First-principles data

InGa2AlP4 [Pm], uniaxial strain ε = -1% along [001] by GFN1-xTB (tight binding) => V/N 23 Å³ per atom
TaNb2Ru9 [P4/mmm], uniaxial strain ε = -1.6% along [110] by PET-MAD-S 1.6 (machine-learned potential) => V/N 14 Å³ per atom
Ge2OF2 [C2/m], (001) plane strained biaxially by -1.5% by rev-vdW-DF2 => V/N 16 Å³ per atom
TaNb2N3 [P2_1/m], uniaxial strain ε = +2% along [001] by PET-OMat-S (machine-learned potential) => V/N 11 Å³ per atom
GaFeO3 [R-3] by PET-OMat-S (machine-learned potential) => V/N 10 Å³ per atom
alpha-gallium orthophosphate [P3_121] by SevenNet-0 (machine-learned potential) => V/N 14 Å³ per atom; vs measured: volume = 12.60 Å³/atom (173 K, diffraction)
Pd5NiGe3 [Amm2] by r2SCAN meta-GGA => V/N 15 Å³ per atom
Sc2InAlO6 [R3], R3 ordering, 54% unlike pairs by DFT (PBE) => V/N 11 Å³ per atom
NbSF2 [P4/mmm] by DFT (PBE) => V/N 20 Å³ per atom
MoPtNi [Imm2] by DFT (PBEsol) => V/N 13 Å³ per atom
YIn4N5 [I4/m] by r2SCAN meta-GGA => V/N 13 Å³ per atom
potassium metaantimonate (KSbO3) [R-3] by SevenNet-0+D3(BJ) (machine-learned potential) => V/N 16 Å³ per atom; vs measured: volume = 15.11 Å³/atom (diffraction)
Nb2CSi [Pmmn], pressure: 6 GPa by PET-MAD-S 1.6 (machine-learned potential) => V/N 14 Å³ per atom
ScGaZnO4 [R3m], uniaxial strain ε = -4.5% along [11-20] by PET-OMat-S (machine-learned potential) => V/N 12 Å³ per atom
ZnC2Se2 [Pc], at 6 GPa by PET-MAD-S 1.6 (machine-learned potential) => V/N 14 Å³ per atom
B2 ZnAu [Pm-3m] by DFT-LDA => V/N 15 Å³ per atom; vs measured: volume = 15.48 Å³/atom (diffraction)
LuBi2O4Cl [P4/mmm] by MACE-MPA-0 (machine-learned potential) => V/N 17 Å³ per atom; vs measured: volume = 16.18 Å³/atom (diffraction)
Ni3Cu3Sn2 [Pm], pressure: 5 GPa by MACE-MPA-0 (machine-learned potential) => V/N 13 Å³ per atom
YSc2InN4 [Pmmm], +2% biaxial strain in the (100) plane by DFT (PBEsol) => V/N 13 Å³ per atom
AuCuSn2 [Pnnm], uniaxial strain ε = +1% along [010] by MACE-MPA-0 (machine-learned potential) => V/N 22 Å³ per atom
L12 Pt3Sn [Pm-3m] by DFT (PBE) => V/N 17 Å³ per atom; vs measured: volume = 16.00 Å³/atom (diffraction)
W2AuAl5 [P4/mmm], pressure: 15 GPa by DFT (PBE) => V/N 14 Å³ per atom
SnSi4C2Ge3 [Cm], (001) plane strained biaxially by -2% by DFT (PBEsol) => V/N 17 Å³ per atom
Sr3Hf2SnO9 [P4/mmm], at 5 GPa by PET-OMat-S+D3(BJ) (machine-learned potential) => V/N 13 Å³ per atom
Cd2AsCl [P3m1], (0001) plane strained biaxially by -2.4% by PW91 => V/N 30 Å³ per atom
Ga4AlBSb6 [Cm] by MACE-MPA-0 (machine-learned potential) => V/N 28 Å³ per atom
manganese gallium oxide (MnGa2O4) [Fd-3m] by PET-OMat-S (machine-learned potential) => V/N 11 Å³ per atom
AsSb [P4/mmm] by DFT (PBEsol) => V/N 24 Å³ per atom; vs measured: AsSb (R-3m): volume = 25.35 Å³/atom (diffraction)
Cs2FeAsI [Ima2] by DFT-LDA => V/N 34 Å³ per atom
hafnium orthosilicate (HfSiO4) [F-43m], uniaxial strain ε = -3.6% along [111] by DFT (PBEsol) => V/N 23 Å³ per atom; vs measured: unstrained HfSiO4 (I41/amd): volume = 10.73 Å³/atom (diffraction)
TiNiSi2 [P4/mmm], uniaxial strain ε = +1.6% along [001] by DFT-LDA => V/N 12 Å³ per atom
Ti2TaNb3N6 [Cm], (100) plane strained biaxially by -1.2% by PET-OMat-S (machine-learned potential) => V/N 10 Å³ per atom